B6ScTi2 (R-3m, No. 166) by r²SCAN => density of states within about 0.4 eV of the Fermi level 0.189 states/eV per atom
zinc-blende aluminum arsenide by PBEsol => mean electron mass 0.31 electron masses [expt.: electron mass = 0.35 m_e (zincblende, X minimum)]
zinc-blende ZnS, +1% uniaxial strain along [111] by PET-MAD-S 1.6 (machine-learned potential) => mean lattice thermal conductivity at 300 K 40.82 W/(m K), lattice thermal conductivity across the c axis at 300 K 42.16 W/(m K), lattice thermal conductivity along the c axis at 300 K 38.13 W/(m K), mean lattice thermal conductivity at 300 K with a single isotope of each element 46.09 W/(m K) [expt.: ZnS (cubic, F-43m): thermal conductivity = 27 W/(m K) (single crystal, undoped); unstrained ZnS (cubic, F-43m): thermal conductivity = 0.27 W/(cm K), or 27 W/(m K) (300 K)]
CN2NbZr2 (P-3m1, No. 164), on the lattice of Zr2VCN2 by LAK => density of states within about 0.2 eV of the Fermi level 0.276 states/eV per atom
B2 GaRh (Pm-3m, No. 221) by PBEsol => lattice constant a 2.995 Å, density 10.67 g/cm³, mean distance to the nearest neighbour 2.594 Å [expt.: a = 3.01 Å (CsCl type)]
w-boron nitride (P63mc, No. 186), +2% biaxial strain in the (10-10) plane, other dimensions held by non-SCC DFTB (tight binding) => lowest optical phonon at the zone centre (negative if imaginary) 446.0 cm⁻¹
InBNSb (R3m) by vdW-DF-cx => volume 17.5 Å³ per atom
N3NbTaTi (I4mm, No. 107) by r²SCAN => volume 10.3 Å³ per atom
diamond-cubic germanium, +1.5% biaxial strain in the (001) plane, other dimensions held by PBEsol => mean distance to the nearest neighbour 2.480 Å, shortest distance from Ge to its first shell of neighbours 2.480 Å, longest distance from Ge to its first shell of neighbours 2.480 Å
C3Si2W (I-4m2, No. 119) by PBEsol => energy of formation 0.25 eV per atom
AlCaHSi (P3m1, No. 156), -2% biaxial strain in the (0001) plane by PET-OMAD-S (machine-learned potential) => volume 16.4 Å³ per atom
hexagonal cadmium sulphide by r²SCAN => mean electron mass 0.15 electron masses [expt.: electron mass = 0.2 m_e (300 K)]
B1 lithium chloride by PBEsol => lattice constant a 5.073 Å, density 2.157 g/cm³, mean distance to the nearest neighbour 2.536 Å, shortest distance from Li to its first shell of neighbours 2.536 Å, longest distance from Li to its first shell of neighbours 2.536 Å [expt.: a = 5.14 Å (NaCl structure, 298 K), density = 2.1 g/cm³ (298 K)]
IrCuAl2 (P-6m2), on the lattice of AgCuAl2 by LDA (remark: without LO-TO splitting) => top optical phonon 303 cm⁻¹
AsB2Sb (R3m, No. 160) by PBE0@PBE => calculated band gap 1.89 eV
CrB-type nickel monoboride, -1.2% biaxial strain in the (100) plane by LDA => density of states within about 0.2 eV of the Fermi level 0.279 states/eV per atom, mean Fermi velocity 4.482 10⁵ m/s, energy relative to the unstrained cell 2.997 meV/atom, mean in-plane stress, positive in tension -5.399 GPa
GaInN2 (P3m1, No. 156), +1.2% biaxial strain in the (0001) plane by HSE06@PBE => calculated smallest direct gap 1.340 eV [expt.: In0.5Ga0.5N (alloy, wurtzite, P63mc): band gap = 1.75 eV (film, 295 K, optical absorption)]
TaWMo2 (F-43m) by SevenNet-l3i5 (machine-learned potential) => shear modulus (Hill average) 47.27 GPa, Young's modulus (Hill average) 134.4 GPa, elastic constant C11 354.3 GPa, elastic constant C12 251.0 GPa, elastic constant C44 44.56 GPa, Poisson's ratio (Hill average) 0.421
CdS2Zn (P-4m2, No. 115) by PBEsol => lattice constant a 3.934 Å, lattice constant c 11.33 Å, density 4.583 g/cm³, mean distance to the nearest neighbour 2.404 Å
calcium selenide (P63/mmc, No. 194) by PET-OMAD-S (machine-learned potential) (remark: without LO-TO splitting) => top optical phonon 208 cm⁻¹ [expt.: CaSe (Fm-3m): highest zone-centre phonon = 168 cm⁻¹ (single crystal, infrared reflection)]
SrCa3S4 (Pm-3m) by PBEsol => calculated band gap 2.18 eV
CsCl-type AuLu, -1.5% biaxial strain in the (001) plane by PBEsol => volume 20.7 Å³ per atom [expt.: unstrained AuLu (Pm-3m): volume = 21.35 Å³/atom (diffraction)]
LiScS2 (R-3m), at 8 GPa by PBEsol => hole mass (harmonic mean over directions) 0.643 m_e
AlAs2In2P (I-4m2, No. 119) by PBEsol (remark: doubtful) => mean electronic relative permittivity 12.69, mean lattice thermal conductivity at 300 K 19.94 W/(m K), lattice thermal conductivity across the c axis at 300 K 22.59 W/(m K), lattice thermal conductivity along the c axis at 300 K 14.63 W/(m K), mean lattice thermal conductivity at 300 K with a single isotope of each element 19.99 W/(m K), long-wavelength refractive index (mean over directions) 3.562
V2AlC MAX phase (P63/mmc) by PBEsol => lattice constant a 2.878 Å, lattice constant c 13.02 Å, density 5.006 g/cm³, mean distance to the nearest neighbour 2.177 Å, shortest distance from V to its first shell of neighbours 1.998 Å, longest distance from V to its first shell of neighbours 1.998 Å [expt.: a = 2.911, c = 13.101 Å (single crystal, single-crystal X-ray diffraction), density = 4.87 g/cm³ (theoretical density from lattice parameters)]
AgCNO (R3m, No. 160), on the lattice of NaNCO by r²SCAN => hole mass (harmonic mean over directions) 1.114 m_e
MoNb2Ru (P4/mmm, No. 123) by LDA => volume 15.5 Å³ per atom
tetragonal diplatinum silicide by PBEsol => energy of formation -0.75 eV per atom [expt.: formation enthalpy = -213 kJ/mol (298 K)]
Al2As2BP (P3m1, No. 156) by PBEsol => hole mass (harmonic mean over directions) 0.242 m_e, shear modulus (Hill average) 51.37 GPa, Young's modulus (Hill average) 129.1 GPa, elastic constant C11 155.5 GPa, elastic constant C12 48.36 GPa
Na3OCl (Pm-3m), +1.5% biaxial strain in the (001) plane, other dimensions held by r²SCAN => energy relative to the unstrained cell 2.267 meV/atom, mean in-plane stress, positive in tension 1.257 GPa
niccolite (nickel arsenide), +2% biaxial strain in the (11-20) plane, other dimensions held by r²SCAN => density of states within about 0.2 eV of the Fermi level 0.495 states/eV per atom, mean Fermi velocity 6.233 10⁵ m/s, Drude plasma energy (mean over directions) 6.530 eV, resistivity times mean free path, ρλ (mean over directions) 8.539 10⁻¹⁶ Ω m²
AlCo2Mo (P4/mmm, No. 123) by LDA => volume 11.5 Å³ per atom